First-principles data

compound	symmetry	theory	remark	result	measured
Mg₂Cu₂In	P4/mbm	r²SCAN	metallic, and in good metals electrons carry most of the heat	bulk-to-shear modulus ratio 1.89; P-wave velocity V_P 4.65 km/s; v_t 2.59 km/s; average elastic wave velocity v_m 2.88 km/s; characteristic Debye temperature Θ 333 K; minimum phonon thermal conductivity 0.82 W/(m·K)	-
NiMn₅O₄(BO₃)₂	Pmc2₁	r²SCAN+U	-	CBM effective mass 3.60 m_0	-
Ti2Nb6Mo	P-1	r²SCAN	-	spectral reflectance R(λ) at 450 nm 54 %; spectral reflectance R(λ) at 550 nm 55 %; spectral reflectance R(λ) at 633 nm 58 %; spectral reflectance R(λ) at 650 nm 60 %	-
Y2Mn2O7	Fd-3m	r²SCAN+U	-	T_Curie 56 K; mean-field ordering temperature 89 K; Θ_CW 89 K; energy width of the spin-wave spectrum 21 meV; spin wave stiffness parameter D_sw 30 meV Å²; exchange stiffness constant A_ex 0.59 pJ/m	Curie temperature 15 K (pyrochlore, atypical ferromagnet, long-range order uncertain, DC susceptibility), Curie-Weiss temperature 41 K (from the magnetic susceptibility)
Sr₄NiO₆	R-3c	r²SCAN+U	-	bulk-to-shear modulus ratio 1.72; P-wave velocity V_P 5.82 km/s; v_t 3.33 km/s; average elastic wave velocity v_m 3.70 km/s; characteristic Debye temperature Θ 455 K; minimum phonon thermal conductivity 1.2 W/(m·K)	-
Ba₃Ru₂O₇	I4/mmm	r²SCAN	-	volume-normalised absorption cross-section of a small spherical particle in water over 400–700 nm 4.8 μm²/μm³; volume-normalised absorption cross-section of a small spherical particle in water over 700–1350 nm 20 μm²/μm³	-
MnCoGa₂	P4/mmm	r²SCAN	metallic, and in good metals electrons carry most of the heat	electronic contribution to the thermal conductivity (WF law, PBEsol, 300 K) 80 W/(m·K); bulk-to-shear modulus ratio 1.70; P-wave velocity V_P 5.03 km/s; v_t 2.89 km/s; average elastic wave velocity v_m 3.21 km/s; characteristic Debye temperature Θ 409 K; minimum phonon thermal conductivity 1.1 W/(m·K)	-
Ca₂Pt₄Ga₃Si	P-4m2	r²SCAN	-	g(E_F) 0.44 per eV per atom	-